DFT results

Q: What does r2SCANh give for La6AgIn3Te2Se12 [P3]?
A: The theoretical least direct gap is 2.32 eV, the density is 6.03 g/cm³ and the energy above competing phases is 68 meV/atom.

Q: What does HSE give for BiAsO4 [P2_1/m, no. 11]?
A: The theoretical least direct gap is 5.00 eV and the theoretical band gap with spin-orbit coupling is 4.36 eV.

Task: estimate the HSE result for Cd2SbAs [Pca2_1, no. 29].
Answer: theoretical least direct gap 0.87 eV

Q: What does r2SCAN+rVV10 give for Ti3SeS5 [Pmn2_1, no. 31]?
A: The theoretical least direct gap is 0.35 eV.

Q: What does r2SCAN+U give for MnNbO4 [P-1, no. 2]?
A: The theoretical least direct gap is 1.42 eV.

Q: What does HSE give for BaCaSi [Pnma, no. 62]?
A: The theoretical least direct gap is 0.66 eV.

Q: What does r2SCAN+U give for RbCu3O2 [P-3m1, no. 164]?
A: The theoretical least direct gap is 1.99 eV.

Q: What does HSE give for K3TlF6 [P21/c]?
A: The theoretical least direct gap is 5.94 eV.

Q: What does HSE give for KYMg4Se4S2 [P-3m1, no. 164]?
A: The theoretical least direct gap is 3.09 eV.

Task: estimate the HSE result for SnGeO4 [I4_1/a, no. 88].
Answer: theoretical least direct gap 3.13 eV

Q: What does r²SCAN give for Ag2PSe3 [C2/m, no. 12]?
A: The theoretical least direct gap is 1.38 eV.

Task: estimate the HSE result for InGa3N4 [Pmn2_1, no. 31].
Answer: theoretical least direct gap 2.35 eV and theoretical band gap with spin-orbit coupling 2.35 eV
Experimentally, InGa3N4 (alloy, P63mc) has a band gap of 2.55 eV (film, 105 nm, 295 K, optical transmission).

Task: estimate the r2SCAN+U result for Li2TiO3 [Immm, no. 71].
Answer: theoretical least direct gap 2.96 eV

Q: What does HSE give for VS3 [Pnnm, no. 58]?
A: The theoretical least direct gap is 1.50 eV.

Task: estimate the HSE result for Li5Zn2Ni3In5O15 [Cmcm, no. 63].
Answer: theoretical least direct gap 2.89 eV

Q: What does HSE give for InSbSeS2 [Pnma, no. 62]?
A: The theoretical least direct gap is 2.04 eV.

Q: What does HSE give for lithium niobate-type ZnGeO3?
A: The theoretical least direct gap is 3.71 eV, the density is 6.53 g/cm³ and the energy above competing phases is 110 meV/atom.

Q: What does HSE give for Cu2MgGeTe4 [I-42m, no. 121]?
A: The theoretical least direct gap is 1.01 eV, the density is 5.32 g/cm³ and the energy above competing phases is 5 meV/atom.

Task: estimate the HSE result for Mg2ZnV2O8 [P2_1, no. 4].
Answer: theoretical least direct gap 5.29 eV, density 3.25 g/cm³ and energy above competing phases 1 meV/atom

Q: What does HSE give for BaLaMgTaO6 [C2/m]?
A: The theoretical least direct gap is 5.73 eV.

Q: What does HSE give for BaInP [Pnma]?
A: The theoretical least direct gap is 0.70 eV.

Q: What does r²SCAN give for MgSi5C5 [P3m1]?
A: The theoretical least direct gap is 3.57 eV.

Q: What does B3LYP give for Li2MgAlBTe5 [C222_1, no. 20]?
A: The theoretical least direct gap is 3.44 eV, the theoretical band gap with spin-orbit coupling is 2.98 eV, the density is 4.05 g/cm³ and the energy above competing phases is 100 meV/atom.

Q: What does HSE give for Cs2Mg2(SO4)3 [P2_13, no. 198]?
A: The theoretical least direct gap is 7.84 eV, the theoretical band gap with spin-orbit coupling is 7.83 eV, the density is 3.76 g/cm³ and the energy above competing phases is -16 meV/atom.